Li2MnSiO4 (Fmm2), -0.5% biaxial strain in the (100) plane by GGA-PBEsol -> atomic volume 10 Å³/atom; vs lab value: unstrained Li2MnSiO4 (Pmn21): volume = 10.52 Å³/atom (295 K, diffraction)
PbGeO2 (P4/nmm) by rev-vdW-DF2 -> mass per unit volume 7.473 g/cm3, average nearest-neighbor distance 2.215 angstrom, unit cell dimension a 3.820 angstrom, unit cell dimension c 9.496 angstrom, average Pb-site bond length (4 nearest neighbors) 2.294 angstrom